Simulation summary

TaCl3 (C2/m) / r²SCAN+rVV10, corrected for spin-orbit coupling / energy of formation: -1.50 eV per atom [expt.: TaCl3 (phase not stated): formation enthalpy -130.5 kcal/mol (298 K)]
Al3SrLiN4 (P-1) / BEEF-vdW / lattice constant a: 5.886 Å / lattice constant b: 7.532 Å / lattice constant c: 9.995 Å / cell angle α: 83.69 degrees / cell angle β: 76.85 degrees / cell angle γ: 79.61 degrees
CsCl-type CsBr (Pm-3m) / PBE0 / Debye temperature: 127 K [expt.: Debye temperature 145 K (single crystal, calorimetric, specific heat at 1.7-20 K)]
wolframite-type MnMoO4 (P2/c) / HSEsol / calculated band gap: 2.60 eV
rock-salt CaTe (Fm-3m) / optB86b-vdW / volume: 31.8 Å³ per atom [expt.: volume 31.93 Å³/atom (diffraction)]
C15 Co2Ta (Fd-3m) / revPBE+D3 / net moment: 0.20 μB per atom
YGa (Cmcm) / optB86b-vdW / energy of formation: -0.70 eV per atom [expt.: formation enthalpy -140 kJ/mol (powder, high-temperature direct synthesis calorimetry)]
TiBr4 (Pa-3) / r²SCAN-L / energy of formation: -1.32 eV per atom [expt.: formation enthalpy -619.7 kJ/mol (298 K)]
B4C (Cm) / BLYP / energy of formation: -0.12 eV per atom [expt.: B4C (R-3m): formation enthalpy -71.58 kJ/mol (298 K)]
InO3H3 (R-3) / optB86b-vdW / volume: 9.1 Å³ per atom
triclinic RuP4 / BLYP / calculated least direct gap: 1.20 eV [expt.: band gap 0.64 eV (h, triclinic, powder, 400 to 550 K, thermal gap, twice the resistivity activation energy, resistivity vs temperature)]
alpha-Pt2Si / BEEF-vdW / lattice constant a: 3.990 Å / lattice constant c: 6.027 Å [expt.: a = 3.933, c = 5.91 Å (α, ZrH2 type, at 34 at.% Si)]
defect stannite In2HgTe4 / SCAN / bulk modulus: 28 GPa [expt.: bulk modulus 29.9 GPa (defect stannite, single crystal, ultrasonic pulse superposition)]
Au2Y (I4/mmm) / r²SCAN+rVV10 / cohesive energy: 4.90 eV per atom
Au / SCAN / bulk modulus: 167 GPa [expt.: bulk modulus 167 GPa (fcc, 298 K)]
pyrite-type RhSe2 (Pa-3) / optB86b-vdW / spin moment of Rh: 0.00 μB
TiOCl (Pmmn) / PBE+D3 / energy of formation: -2.37 eV per atom [expt.: formation enthalpy -180 kcal/mol (298 K)]
Na2In2GeS6 (Cc), on the r2SCAN+rVV10 structure / HSE06 with spin-orbit coupling / calculated band gap: 3.38 eV [expt.: band gap 3.17 eV (powder, 298 K, UV-vis diffuse reflectance)]
C15 Fe2Zr / rVV10 / net moment: 0.99 μB per atom [expt.: saturation moment per atom 1.04 μB (cubic Laves, polycrystal, 4.2 K, saturation magnetization)]
chalcopyrite FeCuS2 / r2SCAN / volume: 18.0 Å³ per atom [expt.: volume 18.22 Å³/atom (diffraction)]
Hg3Tl2S4 (C2/c) / RPBE (remark: it relaxed far from the starting structure) / lattice constant a: 13.494 Å / lattice constant b: 6.715 Å / lattice constant c: 16.983 Å / cell angle β: 112.36 degrees
HfAu (P4/nmm) / PBE / energy of formation: -0.55 eV per atom
hexagonal close-packed Tc / PBEsol, at 300 K with vibrations, on the crystal relaxed again in that / volume: 14.1 Å³ per atom [expt.: volume 14.30 Å³/atom (diffraction)]
fluorite-type SrCl2 / B3LYP / lattice constant a: 7.091 Å [expt.: a = 6.99 Å (CaF2 type)]
Ba2ZnSi2O7 (C2/c) / B3LYP / electronic permittivity: 2.84
langasite-type TaGa3Sr3Si2O14 / BLYP (remark: of the electrons alone, at long wavelengths) / refractive index: 1.84 / birefringence: 0.0685
defect chalcopyrite Ga2HgS4, based on the r2SCAN crystal structure / G0W0@r²SCAN, plus r²SCAN's shift by spin-orbit coupling / calculated band gap: 2.97 eV [expt.: band gap 3.0 eV (extrapolated to 0 K, by photoluminescence excitation, on a single crystal)]
rock salt LaTe (Fm-3m) / MS2 / lattice constant a: 6.425 Å [expt.: a = 6.429 Å (NaCl type)]
Ag2RbSbS4 (P3221) / r²SCAN+rVV10 / volume: 26.2 Å³ per atom [expt.: volume 26.49 Å³/atom (diffraction)]
InYBa2Te5 (Cmc21) / vdW-DF3-opt2 / volume: 35.7 Å³ per atom [expt.: volume 35.49 Å³/atom (153 K, diffraction)]
BaTm2CuO5 (Pnma) / PBE (remark: 4f moments left out) / spin moment of Cu: 0.54 μB
Pb2Pd (I4/mcm) / HSE06 / volume: 23.5 Å³ per atom [expt.: volume 22.95 Å³/atom (diffraction)]